We ran r2SCAN on Ca8AuB5N10 in P4/mmm and found that its calculated band gap is 1.70 eV.
When YI3 in R-3 is calculated with HSE06, the calculated band gap is 3.67 eV.
We ran r2SCAN+U on FeTiTaO6 in Ima2 and found that its calculated band gap is 1.57 eV.
When VSiO(PO4)2 in P-1 is calculated with r2SCAN, the calculated band gap is 2.32 eV.
We ran HSEsol on Ag5ZnBeAl5Te12 in C2 and found that its calculated band gap is 2.03 eV.
We ran HSE06 on monoclinic yttrium(III) oxide in C2/m and found that its calculated band gap is 5.62 eV. In the lab, Y2O3 (Ia-3) shows a band gap of 5.6 eV (approximate).
We ran HSEsol on La2MgSiO6 in R-3 and found that its calculated band gap is 5.46 eV.
When cristobalite-type phosphoryl nitride in I2_12_12_1 is calculated with HSE06, the calculated band gap is 6.74 eV.
When Au4InSb4P8F47 in P1 is calculated with HSE06+D3, the calculated band gap is 2.94 eV.
When La4Pd2I3 in P-3m1 is calculated with r2SCAN+rVV10, the calculated band gap is 0.00 eV.
When Mg29Hf6BiN4 in P3m1 is calculated with r2SCAN, the calculated band gap is 0.00 eV.
When Al2SbAs in Pmn21 (start: r²SCAN) is calculated with GW (G0W0 from r2SCAN), the calculated band gap is 1.67 eV.
When HgBe3Br6 in R-3 is calculated with HSE06, the calculated band gap is 3.76 eV.
We ran HSE06 on La3AlO6 in Pnma and found that its calculated band gap is 5.45 eV.
When rock salt strontium monoxide in Fm-3m is calculated with r2SCANh, the calculated band gap is 4.61 eV. As measured, it has a band gap of 6.1 eV (rocksalt, powder, O K-edge XES and XAS).
When NaBC in P6_3/mmc is calculated with HSE06, the calculated band gap is 1.47 eV.
When α-gadolinium disilicate is calculated with HSE06, the calculated band gap is 6.41 eV.
When BN in P63/mmc is calculated with DD-RSH-CAM, the calculated band gap is 6.18 eV. When it is measured, the band gap is 6.4 eV (hexagonal, approximate).
When Al2GeS4 in P31m is calculated with HSE06+D3, the calculated band gap is 1.83 eV.
When In8Ge7O24(CO4) in Cm (spin polarization neglected) is calculated with r2SCAN, the calculated band gap is 2.36 eV.
We ran HSE06 on Li3Ba5Ag2Te5F5 in P-4 and found that its calculated band gap is 3.05 eV.
We ran HSE06 on NaCuAl2S4 in Pmn21 and found that its calculated band gap is 3.15 eV.
We ran r2SCAN on Mn5O4 in Cm and found that its calculated band gap is 0.10 eV.
When BaAs2 in P2_1/c is calculated with HSE06, the calculated band gap is 0.91 eV.
We ran HSE06 on Cd2TeS in Pmc2_1 and found that its calculated band gap is 1.03 eV.
When KAl5O2N4 in I-4m2 is calculated with HSE06, the calculated band gap is 5.07 eV.
When LiCuMgSnS4 in Pc is calculated with HSE06, the calculated band gap is 2.38 eV.
When ZnBe4Se5 in P21 is calculated with DD-r2SCANH with spin-orbit coupling, the calculated band gap is 4.42 eV.
We ran HSE06 on Be31InAsTe31 in Cm and found that its calculated band gap is 2.42 eV.
We ran r2SCANh on BiHf15Ti7IrO48 in Cmm2 and found that its calculated band gap is 1.58 eV.
When Tl2Cu3SnO6 in P-3m1 is calculated with r2SCAN+U+rVV10, the calculated band gap is 1.58 eV.
When Al3BO6 in Pnma is calculated with HSE06, the calculated band gap is 7.62 eV.